Calculated properties

compound	space group	system	functional	remark	result	experimental value
Zr3S4Te2	P-3m1	-	rVV10	-	lowest ω$_{opt}$(Γ) (< 0 if imaginary) 19.19 cm-1	-
monoclinic Zr$_2$HfNbSe$_8$	C2/m	(100) biaxial strain, ε$_∥$ = +2%, ε$_⊥$ = 0	r2SCAN+rVV10	-	lowest ω$_{opt}$(Γ) (< 0 if imaginary) 58.19 cm-1	-
rhombohedral CaIn$_2$TiO$_6$	R3	P = 6 GPa	r2SCAN	-	volumetric change -3.397 %	-
Ga2AlPAs2	Imm2	-	optB88-vdW	doubtful: it includes the strain energy of another functional's geometry	formation energy per atom -0.46 eV per atom	-
monoclinic Sr$_2$ZnI$_6$	C2/m	-	r2SCAN+rVV10	-	atomic volume 36.6 Å³/atom	-
orthorhombic Ga$_3$AlAs$_2$Sb$_2$	Pmm2	lattice parameters set to Ga$_3$AlP$_2$Sb$_2$ values	MACE-MPA-0 (machine-learned potential)	-	lowest ω$_{opt}$(Γ) (< 0 if imaginary) 52.08 cm-1	-
orthorhombic SrPdH$_4$	Immm	+3% shear, axes [001] and [100]	PBEsol	-	ΔE vs. the undeformed cell 0.409 meV/atom; shear stress 0.369 GPa	-
rhombohedral GaZrCN	R3m	-	MACE-MPA-0 (machine-learned potential)	-	atomic volume 11.7 Å³/atom	-
TaNbSi3As	Cm	-	HSE06	-	formation energy per atom -0.18 eV per atom	-
rhombohedral La$_2$CoNiO$_6$	R$\bar{3}$	+3.6% shear, axes [11$\bar{2}$0] and [1$\bar{1}$00]	HSE06	-	net magnetization 0.30 Bohr magnetons per atom	-
tetragonal RbLaF$_4$	P4/mmm	-	r2SCAN	-	atomic volume 18.2 Å³/atom	RbLaF4 (Pnma): volume 16.84 Å³/atom (295 K, diffraction)
monoclinic MnFePt$_4$Ni$_4$	P2/m	-	PBEsol	not the ground state	mixing energy relative to FePt$_2$Ni$_2$ and MnPt$_2$Ni$_2$ in the R$\bar{3}$m structure 3.516 meV/atom; Voigt-Reuss-Hill Poisson ratio ν$_{VRH}$ 0.329; longitudinal sound speed in the polycrystalline material 4.784 km s⁻¹; polycrystalline transverse sound velocity 2.415 km s⁻¹; Debye temperature from elastic constants 344.1 K	-
monoclinic Cs$_3$BS$_2$O	Pm	-	r2SCAN	doubtful: the cell and its end members may not have kept one structure	mixing energy relative to Cs$_3$BO$_3$ and Cs$_3$BS$_3$ in the P63/m structure -0.282 meV/atom	-
trigonal HfZr$_2$Se$_6$	P$\bar{3}$1m	-	PET-OMat-S+D3(BJ) (machine-learned potential)	-	atomic volume 24.3 Å³/atom	-
orthorhombic Mg$_3$HfTi$_2$Ir$_3$Ga$_3$	Imm2	-	revTPSS	doubtful	electron effective mass 2.14 m_0	-
orthorhombic Y$_2$IrSi	Amm2	[001] axis strained uniaxially by +1%	PBEsol	-	atomic volume 21.3 Å³/atom	-
cubic ZrPt$_3$	-	(001) biaxial strain, ε$_∥$ = +1.5%, ε$_⊥$ = 0	PBEsol	without LO-TO splitting	maximum zone-center phonon frequency (no LO-TO splitting) 163 cm-1	-
tetragonal RuIn$_3$	P4$_2$/mnm	-	B1WC	-	calculated E$_g$ 0.87 eV	-
Mg3CdSSeTe2	Cm	-	r2SCAN+D3(BJ)	-	average electronic part of the relative permittivity 5.035; n$_∞$ (orientational average) 2.244	-
CaAg3Ga2	Cmmm	+2% biaxial strain in the (001) plane	HSE06	-	atomic volume 20.6 Å³/atom	-
rhombohedral Ca$_2$Pt$_3$Rh	R$\bar{3}$m	-	PBEsol	-	bulk modulus 151 GPa	-
rhombohedral InAl$_4$Sb$_5$	R3m	-	MS0	-	calculated lowest direct band-gap energy E$_{dir}$ 1.246 eV	-
tetragonal Ti$_2$TaBi	P4/mmm	-	PBEsol	-	formation energy per atom -0.14 eV per atom	-
orthorhombic CaSnO$_2$	Pmmn	-	PBEsol	-	electron effective mass 0.41 m_0	-